W₂MoTe₂SSe₃, 2D sheet, ε_biax = -0.75% in plane | SCAN (remark: doubtful) | ionization energy: 5.07 eV
SnMgS2 (P-6m2) | r²SCAN (remark: doubtful: it includes the strain energy of another functional's geometry) | formation energy per atom: -0.78 eV/atom
Na₂Mn₅Si₄O₁₄ (P1) | PBE+U | volume: 12.8 Å³ per atom
Si₃ZrO₈ (Cmmm) | GGA-PBEsol | volume: 9.6 Å³ per atom
tantalum molybdenum sulfide TaMoS₄ (Pm) | LDA | DOS within ~0.2 eV of EF: 0.452 states/eV per atom
GeSi₂N₄ (P2₁/m), +1% biaxial strain parallel to (010), zero out-of-plane strain | GFN1-xTB (tight binding) | orientationally averaged effective hole mass (harmonic average): 2.119 mₑ | E_strain: 2.955 meV per atom | ⟨σ∥⟩ (tension positive): 3.896 GPa
α-Si₃N₄ | GGA-PBE | a-axis lattice constant: 7.834 Å | lattice constant c: 5.678 Å | density ρ: 3.088 g cm⁻³ | average nearest-neighbour interatomic distance: 1.745 Å | minimum first-shell distance around Si: 1.739 Å | longest center-to-vertex distance in the Si coordination polyhedron: 1.766 Å [lab value: a = 7.748, c = 5.618 Å (α, 298 K), density 3.18 g/cm³ (α, ceramic, sintered)]
hafnium molybdenum nitride HfMoN₂ (P3̄m1), (0001)-plane biaxial strain: +3% | LDA (remark: doubtful) | DOS within ~0.2 eV of EF: 0.380 states/eV per atom | average vF: 3.239 10⁵ m/s
Na₂Cu₂TeO₆ (C2/m), +1.5% [001] uniaxial strain | r²SCAN | maximum spin magnetic moment on a single atom: 0.649 Bohr magnetons
SiO2 (I41/amd) | LDA | volume: 8.6 Å³ per atom [lab value: SiO2 (P3121): volume 12.58 Å³/atom (diffraction)]
niobium manganese phosphide Nb₂MnP (I4̄) | GGA-PBE | a-axis lattice constant: 9.794 Å | lattice constant c: 4.955 Å
WSSe (R3m) | rev-vdW-DF2 | volume: 19.3 Å³ per atom
Rb₂Fe₂Si₂O₇ (P3̄1m) | PBE+U | volume: 12.6 Å³ per atom
hafnium zirconium nitride HfZr₂N₃ (Immm), (100)-plane biaxial strain: +1% | r²SCAN | volume: 12.1 Å³ per atom
lead magnesium selenide PbMgSe₂ (P3m1), keeping the PbCdSe₂ lattice | HSE06@PBE | calculated smallest valence-to-conduction band gap at the same k-point: 2.477 eV
clausthalite (PbSe), at a pressure of 2 GPa | r2SCAN+rVV10 | volume: 28.1 Å³ per atom [lab value: PbSe (Fm-3m) at ambient pressure: volume 28.71 Å³/atom (diffraction)]